Simulation summary

crystal & space group & system & experimental value & theory & remark & result \\
\hline
Ag₃NbSeTe₃ & Ima2 & - & - & MACE-MPA-0 (machine-learned potential) & - & heat of formation -0.33 eV atom⁻¹ \\
NaLiZnS₂ & P3m1 & +0.75% biaxial strain in the (0001) plane & - & TASK & - & orientationally averaged effective hole mass (harmonic average) 0.981 m_0 \\
VPt₇ & Fm3̄m & - & - & LAK & doubtful & total magnetic moment per atom 0.15 μB per atom \\
URh₂Ge₂ & I4/mmm & +2.4% uniaxial strain along [100] & - & PBEsol & - & total magnetic moment per atom 0.00 μB per atom \\
ZrPtIn & P-62m & - & - & LDA & - & N(E) within ~0.2 eV of EF 0.327 states/eV per atom \\
C36H22Br3N10 & P-1 & at 0.5 GPa & - & rVV10 & - & total magnetic moment per atom 0.00 μB per atom \\
FeNiAl₂ & P4/mmm & - & - & PBEsol & without LO-TO splitting & highest-frequency Γ mode without LO–TO splitting 393 cm-1 \\
LaAgIn₂Al & I4̄m2 & - & - & r2SCAN & - & heat of formation -0.42 eV atom⁻¹ \\
A7 P & R-3m & +0.5% uniaxial strain along [1-100] & unstrained P (orthorhombic layered black phosphorus, Cmce): band gap 0.3 eV (electrical measurements) & r2SCAN & - & calculated electronic band gap 0.00 eV \\
NiMoO₄ (nickel molybdate) & Cmcm & spins parallel & - & r2SCAN & - & total magnetic moment per atom 0.33 μB per atom \\
Mn₈Ga & I4/mmm & - & - & MACE-MPA-0 (machine-learned potential) & without LO-TO splitting & highest-frequency Γ mode without LO–TO splitting 214 cm-1 \\
In3GaP4 & R-3m & at 1.5 GPa & - & AM05 & doubtful & N(E) within ~0.2 eV of EF 0.482 states/eV per atom \\
Cu₂AuInTiSe₄ & P4̄2m & - & - & vdW-DF-cx & - & electron band mass 0.78 m_0 \\
Mo₄GaC₂P & P6̄m2 & - & - & r2SCAN & - & R(589 nm) 54.30 %; n at 589 nm 2.812; k (589 nm) 3.175; n at 193 nm 2.350; k (193 nm) 2.603 \\
ordered In₀.₈Ga₀.₂N & I4̄ & -1.2% biaxial strain in the (001) plane & - & HSE06 & - & mean atomic volume 14.4 Å3/atom \\
MgAl2O4 spinel & Fd-3m & +1.5% uniaxial strain along [111] & unstrained MgAl2O4 (Fd-3m): a = 8.08 Å; unstrained MgAl2O4 (spinel, Fd-3m): density 3.55 g/cm³ (given as specific gravity) & HSE06 & - & unit-cell edge length a 8.104 angstrom; mass density 3.552 g/cm3; ⟨dNN⟩ 1.923 angstrom; shortest Al–neighbor distance in the first coordination shell 1.915 angstrom; longest Al bond length in the first coordination shell 1.925 angstrom; average transverse strain -0.288 % \\